First-principles data

Compound	Space group	System	Method	Remark	Result	lab value
Sr3YAl8	P3m1	-	AM05	-	electronic density of states near the Fermi level (within about 0.4 eV) 0.551 states/eV per atom	-
Mg3 S4 Zn1	R-3m, no. 166	-	DFT-r2SCAN	-	formation energy from the elements -1.4 eV atom⁻¹	-
Ag1 Br2 Rb1	R-3m, no. 166	-	DFT (LDA)	-	lowest ω_opt(Γ) (< 0 if imaginary) 65.61 cm-1; average high-frequency dielectric constant 4.084; zero-frequency electronic refractive index (directional average) 2.021; signed birefringence (nε − nω) -0.123	-
VCuAl	I4mm	-	DFT-r2SCAN	-	electrical resistivity at 300 K 27 μΩ·cm	-
Sc2Zr2FeRuCo2	I4mm	-1.2% biaxial strain in the (001) plane	PET-OMat-S (machine-learned potential)	-	lowest ω_opt(Γ) (< 0 if imaginary) 121.5 cm-1	-
Na4Be4As3P	I4mm	-	DFT-PBEsol	doubtful	conduction-band effective mass 0.48 m0	-
GeSb₂Te₄ (GST-124)	R3m, no. 160	-	HSE12+SOC	-	computed Eg 0.0 eV	-
Al3 Ga1 N4	P-43m, no. 215	-	MS0	-	volume per atom 11 Å3/atom	-
NbZr3N4	Pmmm	on the lattice of HfZr3N4	SOGGA11	-	electronic density of states near the Fermi level (within about 0.2 eV) 0.364 states/eV per atom	-
Al2 Ga1 N4 Sc1	Cm, no. 8	-	DFT-PBEsol	-	bulk elastic modulus 179 GPa	-
SrSnO₃ (strontium tin oxide)	Cmcm, no. 63	-	DFT (LDA)	-	computed Eg 2.4 eV	SrSnO3 (perovskite, Pnma): optical gap 4.06 eV
AgInRuH6	P312	-	DFT-r2SCAN	-	εs 20	-
ZnO (zinc(II) oxide)	F-43m, no. 216	+2.4% uniaxial deformation along [001], cell otherwise fixed	DFT-HSE06	-	average distance from each atom to its closest neighbor 1.995 angstrom; shortest center-to-vertex distance in the O coordination polyhedron 1.995 angstrom; largest O–ligand distance in the first coordination shell 1.995 angstrom	-
TaRhPdAg	Pmmm	-	optPBE-vdW	-	electronic density of states near the Fermi level (within about 0.2 eV) 1.145 states/eV per atom; mean Fermi speed 2.602 10⁵ m/s	-
Fe1 Sc5 Se6	P-31m, no. 162	-	PET-OMat-S (machine-learned potential)	not the ground state	bulk elastic modulus 74 GPa	-
Al1 Be2 Cu1 Te4	I-42m, no. 121	4.5 GPa	HISS	-	computed Eg 2.5 eV	-
L12 Mn₃Ge	Pm-3m, no. 221	[001] axis strained uniaxially by +1.2%	DFT-PBEsol	-	magnetic moment per atom 1.3 μ_B/atom	unstrained Mn3Ge (D0_22, I4/mmm): saturation moment per atom 0.23 μB (298 K, composition Mn3.4Ge)
O4 Pb3 Sr1	Cmmm, no. 65	-	MACE-MPA-0 (machine-learned potential)	-	bulk elastic modulus 89 GPa	-
IO₂F (iodine dioxide fluoride)	Cc, no. 9	(010)-plane biaxial strain: +3%	PBEsol+D3(BJ)	doubtful: it relaxed to a cell whose proportions differ from the given one's by over 8%	lowest ω_opt(Γ) (< 0 if imaginary) 59.67 cm-1	-
F6 Fr2 Hf1	P-3m1, no. 164	-	DFT-r2SCAN	doubtful: two programs disagree under PBEsol	cell length c 5.068 angstrom	-
Al2 Mg5 Ti1	C222, no. 21	-	DFT-HSE06	-	formation energy from the elements 0.0 eV atom⁻¹	-
Zr₃N₄ (trizirconium tetranitride)	C2/m, no. 12	-	DFT-PBEsol	doubtful	average high-frequency dielectric constant 10.86; zero-frequency electronic refractive index (directional average) 3.295	Zr3N4 (phase not stated): refractive index 3.2
K4 Se1 Te1	R-3m, no. 166	-	MACE-MPA-0 (machine-learned potential)	-	formation energy from the elements -1.1 eV atom⁻¹	-
Rb2TlPO4	Imm2	on the lattice of K2TlPO4	DFT-PBEsol	-	computed lowest direct bandgap 4.002 eV	-
Au2 Ga1 Ti3	P4/mmm, no. 123	in the unit cell of Ti₃Pt₂Ga	DFT-PBEsol	-	electronic density of states near the Fermi level (within about 0.2 eV) 0.985 states/eV per atom; direction-averaged Drude plasma frequency 5.291 eV; bare in-plane plasma frequency ωp,ab 6.065 eV; directionally averaged resistivity–mean free path product 7.727 10⁻¹⁶ Ω m²; resistivity–mean free path product in the basal plane 5.813 10⁻¹⁶ Ω m²; out-of-plane (c-axis) ρλ product 22.64 10⁻¹⁶ Ω m²	-
C2 Ti1 V2	R-3m, no. 166	-	TPSS	-	volume per atom 11 Å3/atom	-
Au2 Nb1 V1	P4/mmm, no. 123	(110)-plane biaxial strain: -0.75%	optPBE-vdW	without LO-TO splitting	highest optical phonon frequency at Γ 195 cm-1	-
Li1 Na1 Rb2 Te2	P-4m2, no. 115	-	PBEsol on HSE06 bands + SOC	-	direction-averaged μe at 300 K 89.32 cm²/(V s); 300 K electron mobility parallel to the basal plane 88.28 cm²/(V s); electron mobility μe in the c direction at 300 K 91.41 cm²/(V s)	-
Ca1 Mg3 O2 S2	C2, no. 5	-	DFT-PBEsol	-	hole effective mass (harmonic mean over directions) 2.275 m0	-
Cu1 Ni1 Sb2	P-3m1, no. 164	-	DFT-PBEsol	-	volume per atom 18 Å3/atom	volume 18.26 Å³/atom (diffraction)
Ta2Co3Ni	R-3m	-	mBEEF	-	electronic density of states near the Fermi level (within about 0.4 eV) 1.133 states/eV per atom	-
RuAg	Pm-3m	-	GW (G₀W₀@PBEsol)	-	computed Eg 0.0 eV	-